{"formula": "nickel germanide", "sg": "Pmmn, no. 59", "xc": "HSE", "average volume per atom [A^3/atom]": 12.9, "expt.": "NiGe (Pnma): volume 13.40 Å³/atom (diffraction)"}
{"formula": "hexagonal zirconium monoxide", "sg": "P-62m, no. 189", "case": "[1-100] axis strained uniaxially by +1.6%", "xc": "HSE12", "average volume per atom [A^3/atom]": 12.7, "expt.": "unstrained ZrO (Fm-3m): volume 12.33 Å³/atom (diffraction)"}
{"formula": "Rb₂MgCdF₆", "sg": "Fm-3m, no. 225", "xc": "mBEEF", "average volume per atom [A^3/atom]": 15.6}
{"formula": "Cu₃In", "sg": "Pm-3m, no. 221", "xc": "PET-MAD-S 1.6 (machine-learned potential)", "average volume per atom [A^3/atom]": 13.8}